First-principles data

formula & space group & method & volume [Å³ per atom] & expt. \\
\hline
Tl2CdSiTe4 & I-42m & hybrid DFT (HSE06) & 32.7 & - \\
Cs5NiO4 & Pbca, No. 61 & r2SCAN+U & 27.6 & - \\
15R-ZnS & - & DFT (r2SCAN) & 19.6 & volume 19.85 Å³/atom (15-layer polytype, diffraction) \\
Nd7Ru8O24 & Pm, No. 6 & DFT (r2SCAN) & 12.3 & - \\
Tl3MoF6 & C2/m & r2SCAN+U & 19.1 & - \\
Cs8AuTl3In8 & R-3c & DFT (r2SCAN) & 45.1 & - \\
Cd2GaAsS2 & Pmn21, No. 31 & r2SCAN+rVV10 & 24.1 & - \\
Li5Ge3 & P63/mcm, No. 193 & DFT (r2SCAN) & 16.5 & - \\
BaCeP2 & R-3m, No. 166 & DFT (r2SCAN) & 29.1 & - \\
Cs3VTe3Se & Pnma, No. 62 & r2SCAN+rVV10 & 41.9 & - \\
ZnCo2O4 & P4122, No. 91 & DFT (r2SCAN) & 9.8 & - \\
Ba2Fe4OS5 & Pmc21, No. 26 & DFT (r2SCAN) & 21.4 & - \\
CsFeF6 & R-3, No. 148 & hybrid DFT (HSE06) & 18.3 & - \\
Ag2InGaTe2Se2 & P1, No. 1 & DFT (r2SCAN) & 29.3 & - \\
RhIrSe3 & R-3 & r2SCAN+rVV10 & 18.9 & - \\
InPS & P213, No. 198 & DFT (r2SCAN) & 21.4 & - \\
CaCu2SnGeTe4 & Cm, No. 8 & r2SCAN+rVV10 & 26.3 & - \\
TiV3Mn6Fe8Si6 & P-3m1 & DFT (r2SCAN) & 11.0 & - \\
Sr4Ga10Sn13 & I-43m & DFT (PBEsol) & 27.6 & - \\
LiAgIn2Te4 & I-4, No. 82 & r2SCAN+rVV10 & 33.0 & - \\
Be2GeSiN4 & Pc & hybrid DFT (HSE06) & 8.7 & - \\
BaMoO4 & P21/c, No. 14 & r2SCAN+U & 17.6 & BaMoO4 (I41/a): volume 16.67 Å³/atom (298 K, diffraction) \\
Sc2OsC2 & Pnma & r2SCAN+rVV10 & 13.5 & - \\
CoRuSi2 & R3, No. 146 & DFT (r2SCAN) & 12.0 & - \\
ScPb3 & Pm-3m, No. 221 & DFT (r2SCAN) & 27.3 & - \\
Mg2CdZnTe4 & Cm & r2SCAN+rVV10 & 32.3 & - \\
Sc3Hf3Os4Ir2 & Pmm2, No. 25 & DFT (r2SCAN) & 16.8 & - \\
LaLuV2O6 & Pmn21, No. 31 & r2SCAN+U & 11.6 & - \\
chalcopyrite GaAlAs2 & I-42d & HSEsol & 22.4 & - \\
Pb4Bi3Fe2Cr3O16 & C2 & r2SCAN+U & 14.9 & - \\
BaTiTa3Nb4O14 & Pmc21, No. 26 & DFT (r2SCAN) & 12.3 & - \\
MgGeSe3 & Pm, No. 6 & r2SCAN+rVV10 & 24.9 & - \\